{"compound": "tetragonal NbMoO₄", "space_group": "No. 109", "method": "r2SCAN+U", "remark": "without LO-TO splitting", "ω_max(Γ) [cm⁻¹]": 786}
{"compound": "zinc-blende GaN", "space_group": "No. 216", "method": "r2SCAN", "remark": "without LO-TO splitting", "ω_max(Γ) [cm⁻¹]": 546, "experiment": "highest zone-centre phonon = 552 cm⁻¹"}
{"compound": "rhombohedral Ca₇Si₁₆O₃₉", "space_group": "No. 146", "method": "PBEsol", "remark": "without LO-TO splitting", "ω_max(Γ) [cm⁻¹]": 1219}
{"compound": "monoclinic TiGeWO₆", "space_group": "No. 9", "method": "r2SCANh", "remark": "without LO-TO splitting", "ω_max(Γ) [cm⁻¹]": 996}
{"compound": "Ti3Po2O10", "space_group": "P1", "method": "r2SCAN", "remark": "without LO-TO splitting", "ω_max(Γ) [cm⁻¹]": 716}
{"compound": "cubic HfV₂O₇", "space_group": "No. 205", "method": "r2SCAN+U+rVV10", "remark": "without LO-TO splitting", "ω_max(Γ) [cm⁻¹]": 1061}
{"compound": "rhombohedral HgTiO₃", "space_group": "No. 148", "method": "r2SCANh", "remark": "without LO-TO splitting", "ω_max(Γ) [cm⁻¹]": 682}
{"compound": "Al2Ti2SnGeSiO13", "space_group": "P3", "method": "r2SCAN", "remark": "without LO-TO splitting", "ω_max(Γ) [cm⁻¹]": 1165}
{"compound": "GaP", "method": "HSE06+D3", "remark": "without LO-TO splitting", "ω_max(Γ) [cm⁻¹]": 378, "experiment": "highest zone-centre phonon = 367 cm⁻¹ (zinc blende, Raman spectroscopy)"}
{"compound": "LuSc3O6", "space_group": "Ia-3", "method": "PBE0", "remark": "without LO-TO splitting", "ω_max(Γ) [cm⁻¹]": 666}
{"compound": "BiTa7O19", "space_group": "P-6c2", "method": "HSE06", "remark": "without LO-TO splitting", "ω_max(Γ) [cm⁻¹]": 1010}
{"compound": "tetragonal TaOBr₃", "space_group": "No. 136", "method": "r2SCAN", "remark": "without LO-TO splitting", "ω_max(Γ) [cm⁻¹]": 426}
{"compound": "Sr2Ga2O5", "space_group": "Pbca", "method": "r2SCAN", "remark": "without LO-TO splitting", "ω_max(Γ) [cm⁻¹]": 753}
{"compound": "NaScTi15O32", "space_group": "Pmm2", "method": "B3LYP", "remark": "without LO-TO splitting", "ω_max(Γ) [cm⁻¹]": 800}
{"compound": "Zn2SnGeN4", "space_group": "Pc", "method": "r2SCANh", "remark": "without LO-TO splitting", "ω_max(Γ) [cm⁻¹]": 751}
{"compound": "CsReO4", "space_group": "Pnma", "method": "PBE0", "remark": "without LO-TO splitting", "ω_max(Γ) [cm⁻¹]": 1031}
{"compound": "LiCdTiNbO6", "space_group": "Pc", "method": "HSE06", "remark": "without LO-TO splitting", "ω_max(Γ) [cm⁻¹]": 865}
{"compound": "rhombohedral As₂TeSe₂", "space_group": "No. 166", "method": "HSE06+D3", "remark": "without LO-TO splitting", "ω_max(Γ) [cm⁻¹]": 248}
{"compound": "cubic BaZrO₃", "method": "r2SCAN", "remark": "without LO-TO splitting", "ω_max(Γ) [cm⁻¹]": 495, "experiment": "highest zone-centre phonon = 516 cm⁻¹ (cubic perovskite, single crystal, infrared reflectivity with Kramers-Kronig analysis)"}
{"compound": "columbite-type MnV₂O₆", "method": "r2SCAN+U", "remark": "without LO-TO splitting", "ω_max(Γ) [cm⁻¹]": 874}
{"compound": "monoclinic AgAuI₂", "space_group": "No. 15", "method": "HSEsol", "remark": "without LO-TO splitting", "ω_max(Γ) [cm⁻¹]": 205}
{"compound": "monoclinic Ca₂CoVO₆", "space_group": "No. 14", "method": "r2SCAN+U", "remark": "without LO-TO splitting", "ω_max(Γ) [cm⁻¹]": 800}
{"compound": "Rb4Hf4Ge3O16", "space_group": "R3m", "method": "r2SCANh", "remark": "without LO-TO splitting", "ω_max(Γ) [cm⁻¹]": 870}
{"compound": "L-SbOF", "method": "HSE06", "remark": "without LO-TO splitting", "ω_max(Γ) [cm⁻¹]": 619}
{"compound": "monoclinic NiV₂O₆", "space_group": "No. 12", "method": "r2SCAN+U", "remark": "without LO-TO splitting", "ω_max(Γ) [cm⁻¹]": 944}
{"compound": "orthorhombic VO₂F", "space_group": "No. 25", "method": "r2SCAN+U", "remark": "without LO-TO splitting", "ω_max(Γ) [cm⁻¹]": 1070}
{"compound": "tetragonal ordered MnGa₀.₅Al₀.₅Si", "space_group": "No. 99", "method": "HSEsol", "remark": "without LO-TO splitting", "ω_max(Γ) [cm⁻¹]": 523}
{"compound": "LiHoMgWN4", "space_group": "P21/c", "method": "r2SCAN", "remark": "without LO-TO splitting", "ω_max(Γ) [cm⁻¹]": 894}
{"compound": "GdB3O6", "space_group": "C2/c", "method": "r2SCAN", "remark": "without LO-TO splitting", "ω_max(Γ) [cm⁻¹]": 1440}
{"compound": "rutile (TiO₂)", "method": "r2SCAN", "remark": "without LO-TO splitting", "ω_max(Γ) [cm⁻¹]": 811, "experiment": "highest zone-centre phonon = 826 cm⁻¹ (rutile, B2g, highest Raman-active mode)"}
{"compound": "orthorhombic Te₂SO₇", "space_group": "No. 31", "method": "r2SCAN", "remark": "without LO-TO splitting", "ω_max(Γ) [cm⁻¹]": 1187}
{"compound": "trigonal Li₅Nb₅WO₁₈", "space_group": "No. 143", "method": "r2SCANh", "remark": "without LO-TO splitting", "ω_max(Γ) [cm⁻¹]": 986}